A two-dimensional crystal of TaWTe4 was studied in MS2, where its work function equals 5.05 eV.
Within PET-OMat-S (machine-learned potential), Ba2EuSi6 (P-3m1) is found to have a lowest optical phonon at the zone centre (negative if imaginary) of 62.98 cm⁻¹.
cubic K2VSbO6 (Fm-3m) (under 9 GPa) was studied in DFT-PBE, where its lowest optical phonon at the zone centre (negative if imaginary) equals 147.7 cm⁻¹ and its birefringence (extraordinary less ordinary index) equals 0.000.
Within PET-OMat-S (machine-learned potential), tetragonal PdPb2 (I4/mcm) ((001)-plane biaxial strain: +3%) is found to have an energy relative to the unstrained cell of 8.175 meV/atom and a mean in-plane stress, positive in tension of 1.697 GPa.
Within rSCAN, cubic NbCo (Pm-3m) (under uniaxial strain of +1% in the [111] direction) is found to have a density of states within about 0.4 eV of the Fermi level of 0.567 states/eV per atom and a largest spin moment on one atom of 1.578 μB.
monoclinic Zr2NbV2Re (C2/m) was studied in PET-MAD-S 1.6 (machine-learned potential), where its bulk modulus equals 138 GPa.
In experiments on Cd0.5Zn0.5S0.5Se0.5 (wurtzite, P63mc), the band gap is 2.43 eV (film, 300 K, optical transmission). CdZnSSe (P3m1) (+3% biaxial strain in the (11-20) plane, other dimensions held) was studied in GLLB-SC, where its theoretical band gap equals 1.42 eV.
Experiment gives unstrained MgSiO3 (Pbca) a volume of 10.41 Å³/atom (diffraction). HT-clinoenstatite MgSiO3 (under uniaxial strain of +2% in the [010] direction) was studied in rigid-ion Morse (force field), where its volume equals 11.2 Å³/atom.
monoclinic Ga3PAs2 (Cm) (under uniaxial strain of -2.4% in the [001] direction) was studied in DFT-PBE, where its energy relative to the unstrained cell equals 4.051 meV/atom and its uniaxial stress, positive in tension equals -2.278 GPa.
Within PBE+D3(BJ), SnTaS4 (P3m1) is found to have a density of states within about 0.2 eV of the Fermi level of 0.323 states/eV per atom.
When unstrained SrTiO3 (perovskite) is measured, the band gap is 3.2 eV (indirect, approximate). Within hybrid DFT (HSE06), SrTiO3 (R3m) (on the lattice of BaTiO3) is found to have a theoretical band gap of 3.87 eV.
orthorhombic Sr3Ni2O5 (Immm) ((100)-plane biaxial strain: +2.4%) was studied in vdW-DF2 (remark: doubtful), where its energy relative to the unstrained cell equals 11.66 meV/atom and its mean in-plane stress, positive in tension equals 4.628 GPa.